First-principles data

Crystal, Space group, System, Method, Theoretical band gap [eV], expt.
InHf2SbO8, C2/c, -, HSE06, 5.1, -
Ba(OH)2, C2, -, HSE06, 6.1, -
Hf2GeS6, P-3m1, -, HSE06, 1.2, -
NaLi2TaSe4, P-42m, -, HSE06, 3.4, -
InOI, Pmmn, start: r²SCAN, GW (G0W0@r2SCAN), 2.8, -
VO(AsO4), C2, -, r2SCAN+rVV10, 2.4, -
orthorhombic GeSe, -, -, HSE06, 1.1, band gap 1.16 eV (orthorhombic)
TiWRu2P2, P21/m, -, r2SCAN, 0.0, -
K2SnO3, Pnma, -, HSE06, 3.9, -
defect chalcopyrite CdGa2Se4, -, -, HSE06, 2.4, band gap 2.43 eV
TlPbOBr, P4/nmm, -, HSE06+D3, 1.3, -
GaSbO4, I41md, -, HSE06, 2.8, -
Cs2CaH2F2, I4/mmm, -, HSE06, 5.3, -
TiNF, I4_1md, -, HSE06, 3.0, -
BaCu2S2, C2/m, -, HSE06, 1.7, BaCu2S2 (phase not stated): band gap 2.3 eV
scheelite-type PbThV2O8, I-4, -, HSE06, 3.5, -